Computed values

Formula; Symmetry; Theory; DMFT-calculated visible light transmission (VLT) through a 10 nm layer [%]; R(633 nm) from DMFT [%]; Theoretical paramagnetic-state gap in the dynamical mean-field theory calculation of optical properties [eV]; lab value
alpha-Sr2CrO4; No. 139; r2SCAN+DMFT at 600 K with no U on the anions; 72.4; 19; 0.0; Sr2CrO4 (I4/mmm): band gap = 0.3 eV (film, in-plane optical conductivity)